Simulation summary

Crystal, Symmetry, System, Theory, Remark, Result, experiment
FeLi2O3, "Cmc21, orthorhombic", "+2% (100) biaxial strain, out-of-plane dimension fixed", DFT (PBEsol), -, total magnetic moment per atom 0.00 μB/atom, -
NiCoIrSi6, "I4mm, tetragonal", "+3% (001) biaxial strain, out-of-plane dimension fixed", AM05, -, N(E) within ~0.2 eV of E_F 0.290 states/eV per atom, -
HgSnSeTe, "P4/mmm, tetragonal", -, DFT (PBE), doubtful: it includes the strain energy of another functional's geometry, formation energy from the elements -0.17 eV per atom, -
CsCl-type HgMn, Pm-3m, +1% uniaxial strain along [001], DFT (PBEsol), -, volume per atom 16.9 Å³ per atom, unstrained HgMn (Pm-3m): volume = 18.38 Å³/atom (diffraction)
Zr2PbBaO6, "Amm2, orthorhombic", +1.5% (001) biaxial strain, DFT (PBEsol), -, distance from Zr to its farthest first-shell neighbor 2.153 angstrom; ε_⊥ (normal to the (001) plane) -1.181 %, -
GaCu2BSi2, "P-6m2, hexagonal", -, PET-OMAD-S (machine-learned potential), -, volume per atom 13.6 Å³ per atom, -
NiAs-type titanium monotelluride, -, -, AM05, -, N(E) within ~0.2 eV of E_F 0.755 states/eV per atom, -
Ni2AuAgO4, "P63/mmc, hexagonal", -, DFT (r2SCAN), -, maximum atom-resolved spin moment 1.170 Bohr magnetons, -
Pt7Sb, "Fm-3m, cubic", -, PET-OMat-S (machine-learned potential), -, arithmetic mean of the Voigt and Reuss shear moduli 31.56 GPa; isotropic Young's modulus in the Voigt–Reuss–Hill (VRH) scheme 90.01 GPa; c11 229.0 GPa; c12 190.4 GPa; c44 43.86 GPa; Poisson's ratio from the Hill-averaged bulk and shear moduli 0.426, -
AuHO2, -, "nanosheet, uniaxially strained by +1.5% along a shortest lattice vector", DFT (PBEsol), -, calculated lowest direct bandgap 1.593 eV, -
TiSiC2, "P3m1, trigonal", -, rSCAN, doubtful: it includes the strain energy of another functional's geometry, formation energy from the elements -0.26 eV per atom, -
ordered Hf0.5Ti0.5WO4, "Cmmm, orthorhombic", -, r2SCAN+rVV10, -, N(E) within ~0.4 eV of E_F 0.378 states/eV per atom, -
Pb3BiK2, "R-3m, rhombohedral", -, revPBE, -, formation energy from the elements -0.27 eV per atom, -
ordered InP0.5Sb0.5, "P3m1, trigonal", P = 3 GPa, SevenNet-0 (machine-learned potential), -, volume per atom 29.4 Å³ per atom, -
VCl3, -, sheet, LDA+U, not the ground state, maximum atom-resolved spin moment 1.953 Bohr magnetons, -
NbTaS5, "I4mm, tetragonal", P = 3 GPa, DFT (PBEsol), -, lattice constant a 6.432 angstrom; unit-cell parameter c 10.72 angstrom; crystallographic density D_x 3.250 g/cm3; average nearest-neighbour interatomic distance 2.278 angstrom; minimum distance from S to its nearest neighbors 2.223 angstrom; distance from S to its farthest first-shell neighbor 2.321 angstrom, -
Mo3TaS8, "P-6m2, hexagonal", +1.5% (0001) biaxial strain, DFT (r2SCAN), -, calculated bandgap 0.00 eV, -
ordered Ge0.25Si0.75O2, "C2/m, monoclinic", "+2% (010) biaxial strain, out-of-plane dimension fixed", HSE06@PBE, -, calculated lowest direct bandgap 5.609 eV, -
fcc nickel, -, -, DFT (PBE), -, total magnetic moment per atom 0.64 μB/atom, "saturation moment per atom = 0.606 μB (fcc, 0 K)"
Na2KCl3, "Immm, orthorhombic", -, DFT (r2SCAN), without LO-TO splitting, top zone-centre optical mode 222 cm^-1, -
PbTiSr2O6, "P4/mmm, tetragonal", -, DFT (PBEsol), -, formation energy from the elements -2.45 eV per atom, -
SnHfPb2O6, "P4/mmm, tetragonal", -, revTPSS, -, hole effective mass (harmonic mean over directions) 1.590 m_0, -
disilicon dinitride oxide (Si2N2O), "Cmc21, orthorhombic", -2% (001) biaxial strain, DFT (PBEsol), -, calculated bandgap 5.24 eV, -
ordered Sc0.25Ga0.25Al0.5N, "Cm, monoclinic", "uniaxial strain ∥ [010]: -4.5%, transverse dimensions constant", DFT (PBEsol), -, electron effective mass m* 0.31 m_0, -
calcite-type vanadium borate, -, ferromagnetic (0001) planes stacked antiferromagnetically, DFT (r2SCAN), -, maximum atom-resolved spin moment 1.841 Bohr magnetons, -
pre-perovskite PbTiO3, I4/m, -, LAK, -, calculated lowest direct bandgap 2.894 eV, -
ordered Mg0.375Zn0.625S0.875Se0.125, "P3m1, trigonal", -, PET-OMat-S (machine-learned potential), -, formation energy from the elements -1.02 eV per atom, -
AlCuAgCo, "I-4m2, tetragonal", -, DFT (PBEsol), -, N(E) within ~0.4 eV of E_F 0.885 states/eV per atom; maximum atom-resolved spin moment 0.938 Bohr magnetons, -
LuYSi2O7, "C2/m, monoclinic", -, DFT (r2SCAN), -, electron effective mass m* 0.51 m_0, -
TlGeTe, -, sheet, MS2, -, work function 5.31 eV, -
CdMg5O6, "C2/m, monoclinic", +1.5% (001) biaxial strain, MS2, -, electron effective mass m* 0.32 m_0, -
orthorhombic NiTiSi, -, uniaxial strain ε = -3% along [010], MACE-MPA-0 (machine-learned potential), -, volume per atom 13.2 Å³ per atom, unstrained NiTiSi (Pnma): volume = 13.19 Å³/atom (diffraction)